Calculated properties

PBE+U predicts that CdI2-type vanadium(II) chloride (remark: not the ground state) has a theoretical energy gap of 3.1 eV.

GGA-PBEsol gives ordered Sn0.625Si0.375 (space group #156) a N(E) within ~0.2 eV of EF of 0.180 states/eV per atom.

GW (G₀W₀@PBE) gives tetragonal strontium stannate a theoretical energy gap of 3.0 eV. In the lab, SrSnO3 (Pnma) shows a band gap of 3.88 eV (powder, optical absorption edge).

HSE predicts that ZrSSe (space group #156) (-1.2% uniaxial strain along [11-20]) has a theoretical direct band gap of 1.881 eV.

PET-OMAD-S (machine-learned potential) gives alpha-gallium nitride (+3% biaxial strain in the (0001) plane) a strain-induced change in total energy of 24.48 meV per atom and a half-trace of the in-plane stress tensor (compression negative) of 10.86 GPa.

GGA-PBEsol gives ordered In0.5GaAl0.5O3 (space group #8) an atomic volume of 11 Å³ per atom.

PBE+D3(BJ) gives ordered In0.5Ga0.5S (space group #187) (remark: doubtful) a Poisson's ratio (Voigt–Reuss–Hill average) of 0.254.

SevenNet-l3i5 (machine-learned potential) predicts that ordered RuNi3Ge0.5Si1.5 (space group #6) has a VRH shear modulus G of 46.54 GPa, a Hill-averaged Young's modulus of 128.8 GPa, a Poisson's ratio (Voigt–Reuss–Hill average) of 0.384, a vL (polycrystal) of 5.486 km s⁻¹, a polycrystalline shear wave velocity of 2.381 km s⁻¹ and a Debye characteristic temperature from elastic data of 349.9 K.

GGA-PBEsol gives anti-CdCl2-type Cs2O (space group R-3m) (-3.6% biaxial strain in the (0001) plane) an atomic volume of 32 Å³ per atom. When unstrained Cs2O (R-3m) is measured, the volume is 33.10 Å³/atom (diffraction).

vdW-DF-cx gives TaMo3Te8 (space group #187) (remark: doubtful) a N(E) within ~0.4 eV of EF of 0.267 states/eV per atom.

PBE+U predicts that CrSbO3 (space group R3c) has a formation energy per atom of -2.0 eV atom⁻¹.

r²SCAN gives rock-salt LiCl (space group Fm-3m) (+2% biaxial strain in the (110) plane, other dimensions held) a strain-induced change in total energy of 3.230 meV per atom and a half-trace of the in-plane stress tensor (compression negative) of 1.591 GPa.